Calculated properties

We ran PBE+U on Ba2PdNiF9 (#4) and found that its a-axis lattice constant is 5.858 Å, its lattice parameter b is 7.581 Å, its lattice parameter c is 9.043 Å and its lattice angle β of the conventional cell is 92.00 degrees.
We ran PBEsol on NbRu2Al (Fm-3m) (at 3 GPa) and found that its a-axis lattice constant is 6.099 Å, its ρ is 9.429 g/cc, its ⟨dNN⟩ is 2.641 Å, its smallest first-neighbour distance of ruthenium is 2.641 Å, its longest Ru bond length in the first coordination shell is 2.641 Å and its volume strain εV is -1.157 %. Experiment gives NbRu2Al (Fm-3m) at ambient pressure a = 6.15 Å (295 K, powder X-ray diffraction).
When BaSrGe2O6 (#123) is calculated with PBE, the a-axis lattice constant is 3.911 Å, the lattice parameter c is 7.815 Å, the ρ is 6.475 g/cc and the ⟨dNN⟩ is 2.103 Å.
When FeNiO2 (#156) is calculated with PBE, the a-axis lattice constant is 3.010 Å, the lattice parameter c is 14.74 Å, the ρ is 6.311 g/cc and the ⟨dNN⟩ is 2.118 Å.
We ran r2SCAN on Ni3In2Sb2 (#12) (+1.5% equibiaxial strain in (001)) and found that its a-axis lattice constant is 12.55 Å, its lattice parameter b is 4.165 Å, its lattice parameter c is 5.009 Å, its ρ is 8.406 g/cc, its ⟨dNN⟩ is 2.565 Å and its smallest first-neighbour distance of nickel is 2.505 Å.
When In4Ga3PAs6 (#160) (-1% uniaxial deformation along [0001]) is calculated with PBE, the a-axis lattice constant is 4.231 Å, the lattice parameter c is 71.81 Å, the ρ is 5.140 g/cc, the ⟨dNN⟩ is 2.540 Å, the smallest first-neighbour distance of indium is 2.564 Å and the longest In bond length in the first coordination shell is 2.662 Å.
We ran PBE+D3(BJ) on Hf2ZrS6 (#164) and found that its a-axis lattice constant is 3.616 Å, its lattice parameter c is 17.25 Å, its ρ is 5.444 g/cc, its ⟨dNN⟩ is 2.546 Å, its smallest first-neighbour distance of sulfur is 2.543 Å and its longest S bond length in the first coordination shell is 2.553 Å.
We ran rev-vdW-DF2 on WSeTe (P-6m2) (+3% biaxial strain in the (0001) plane) and found that its a-axis lattice constant is 3.519 Å, its lattice parameter c is 26.81 Å, its ρ is 9.021 g/cc, its ⟨dNN⟩ is 2.650 Å, its smallest first-neighbour distance of selenium is 2.584 Å and its longest Se bond length in the first coordination shell is 2.593 Å.
We ran PBE on chalcopyrite AgGaS2 (I-42d) (+3% biaxial strain in the (001) plane) and found that its a-axis lattice constant is 5.958 Å, its lattice parameter c is 10.22 Å, its ρ is 4.424 g/cc, its ⟨dNN⟩ is 2.405 Å, its smallest first-neighbour distance of gallium is 2.339 Å and its longest Ga bond length in the first coordination shell is 2.339 Å. Experimentally, unstrained AgGaS2 (I-42d) has a = 5.755 Å and a density of 4.702 g/cm³ (298 K).
When Al2TaNbO8 (#8) (+0.75% equibiaxial strain in (001)) is calculated with PBE, the a-axis lattice constant is 12.35 Å, the lattice parameter b is 3.830 Å, the lattice parameter c is 6.498 Å, the ρ is 5.174 g/cc, the ⟨dNN⟩ is 1.884 Å and the smallest first-neighbour distance of aluminum is 1.830 Å.
When Ga2PCl (#160) is calculated with rev-vdW-DF2, the a-axis lattice constant is 3.891 Å, the lattice parameter c is 23.30 Å, the ρ is 3.357 g/cc and the ⟨dNN⟩ is 2.472 Å.
We ran PBE on Be10ZnCdO12 (#1) (+3% equibiaxial strain in (010)) and found that its a-axis lattice constant is 5.551 Å, its lattice parameter b is 5.322 Å, its lattice parameter c is 7.919 Å, its ρ is 3.778 g/cc, its ⟨dNN⟩ is 1.680 Å and its smallest first-neighbour distance of beryllium is 1.588 Å.
We ran PBE+D3(BJ) on NbPt3S6Se2 (#10) (at p = 4 GPa) and found that its a-axis lattice constant is 4.926 Å, its lattice parameter b is 3.532 Å, its lattice parameter c is 12.03 Å, its ρ is 8.158 g/cc, its ⟨dNN⟩ is 2.418 Å and its smallest first-neighbour distance of platinum is 2.374 Å.
When CSi7 (#146) (-0.5% uniaxial deformation along [11-20]) is calculated with PBEsol, the a-axis lattice constant is 8.751 Å, the lattice parameter c is 5.634 Å, the ρ is 2.790 g/cc, the ⟨dNN⟩ is 2.076 Å, the smallest first-neighbour distance of silicon is 1.903 Å and the longest Si bond length in the first coordination shell is 2.355 Å.
When α2-Ti3Al is calculated with PBEsol, the a-axis lattice constant is 5.682 Å, the lattice parameter c is 4.605 Å, the ρ is 4.401 g/cc and the ⟨dNN⟩ is 2.796 Å. Measurements on Ti3Al (P63/mmc) find a = 5.798, c = 4.641 Å (D0_19, powder, 25.5 at.% Al, X-ray diffraction) and a density of 4.2 g/cm³.
We ran PBE on SnGe (#44) (+0.5% equibiaxial strain in (001)) and found that its a-axis lattice constant is 4.409 Å, its lattice parameter b is 13.18 Å, its lattice parameter c is 6.194 Å, its ρ is 5.297 g/cc, its ⟨dNN⟩ is 2.602 Å and its smallest first-neighbour distance of tin is 2.692 Å.